Calculated properties

* Sc5SeTe4 (space group No. 166): r2SCAN elastic constant C33 99.05 GPa, elastic constant C44 54.04 GPa, Poisson's ratio (Hill average) 0.290, longitudinal speed of sound in a polycrystal 4.561 km/s, transverse speed of sound in a polycrystal 2.482 km/s, elastic Debye temperature 284.0 K
* TiHf3O8 (space group No. 121): AM05 calculated band gap 3.46 eV
* CoVBaP2 (space group No. 119): PBEsol density of states within about 0.2 eV of the Fermi level 0.878 states/eV per atom, spin polarisation near the Fermi level 31.74 %, largest spin moment on one atom 0.403 μB, magnetocrystalline anisotropy (positive for an easy axis) -0.001 meV/atom, magnetocrystalline anisotropy per volume (positive for an easy axis) -0.010 MJ/m³, orbital moment of the most magnetic element 0.002 μB
* wurtzite-stannite FeCu2SiSe4: PBEsol (remark: not the ground state) formation energy -0.21 eV/atom
* TiNiCo2 (space group P4/mmm), on the lattice of TiRhCo2: AM05 density of states within about 0.2 eV of the Fermi level 0.928 states/eV per atom, mean Fermi velocity 2.236 10⁵ m/s, spin polarisation near the Fermi level -74.86 %, largest spin moment on one atom 0.935 μB
* CoWGe (space group No. 62): r2SCAN volume 13.2 Å³/atom
* Mn2Fe3Ge (space group P63/mmc): HSE12s (remark: doubtful) volume 15.7 Å³/atom
* AlCo7 (space group No. 225), +1.6% biaxial strain in the (001) plane, other dimensions held: PBEsol density of states within about 0.2 eV of the Fermi level 1.361 states/eV per atom, spin polarisation near the Fermi level -67.30 %, largest spin moment on one atom 1.622 μB, energy relative to the unstrained cell 6.757 meV/atom, mean in-plane stress, positive in tension 6.554 GPa
* Cd4Sn2SeTe5 (space group P3m1): PBEsol density 7.092 g/cm³, mean distance to the nearest neighbour 2.979 Å, lattice constant a 4.277 Å, lattice constant c 20.76 Å, mean distance from the Cd site to its 6 nearest neighbours 2.990 Å
* Pd5SrGe2 (space group No. 71), +2.4% biaxial strain in the (001) plane: r2SCAN longest distance from Sr to its first shell of neighbours 4.076 Å, strain normal to the (001) plane -2.449 %
* C4H8N2O2Se (space group No. 2), +1% biaxial strain in the (010) plane, other dimensions held: HSE06+D3 (remark: doubtful: the cell may not be fully relaxed) hole mass (harmonic mean over directions) 4.270 m_e
* InCdAgSe3 (space group No. 9): HSE06 calculated band gap 0.91 eV
* V8Ir (space group I4/mmm): r2SCAN lattice constant a 8.968 Å, lattice constant c 2.972 Å, density 8.332 g/cm³, mean distance to the nearest neighbour 2.560 Å
* Ag4HgGe2O7 (space group Cc): MACE-MPA-0+D3(BJ) (machine-learned potential) lowest optical phonon at the zone centre (negative if imaginary) 21.39 cm⁻¹
* Co2Mg2Si3 (space group No. 12): PET-OMat-S (machine-learned potential) volume 14.0 Å³/atom
* Co4LaCaGe4 (space group No. 123): r2SCAN elastic constant C33 139.0 GPa, elastic constant C44 79.74 GPa, Poisson's ratio (Hill average) 0.243, longitudinal speed of sound in a polycrystal 5.332 km/s, transverse speed of sound in a polycrystal 3.108 km/s, elastic Debye temperature 403.2 K
* EuPo (space group Fm-3m): r2SCAN net magnetic moment 3.50 μB/atom
* AuSi (space group P63/mmc): PBEsol formation energy 0.08 eV/atom
* CsIF6 (space group No. 148): r2SCAN median energy of the optical transitions 8.657 eV
* PbSiO3 (space group No. 38): PBEsol mean electron effective mass 0.22 m_e
* V3WS4Se2Te2 (space group No. 156), on the lattice of WMo3S4Se2Te2: rev-vdW-DF2 density of states within about 0.4 eV of the Fermi level 0.523 states/eV per atom, spin polarisation near the Fermi level -15.71 %, largest spin moment on one atom 0.867 μB
* AlFe3 (space group No. 225), -1.2% uniaxial strain along [111]: HISS (remark: doubtful: the cells may be in different spin or electronic states, so their differences needn't come from the stated change) net magnetic moment 2.10 μB/atom; vs measured: unstrained AlFe3 (Fm-3m): saturation moment per atom = 1.3 μB
* IF5 (space group Cmc21), +3% biaxial strain in the (001) plane, other dimensions held: DD-r2SCANH calculated smallest direct gap 9.858 eV
* C10H8I2N2Pd (space group C2/c): rVV10 volume 12.7 Å³/atom; vs measured: volume = 13.17 Å³/atom (293 K, diffraction)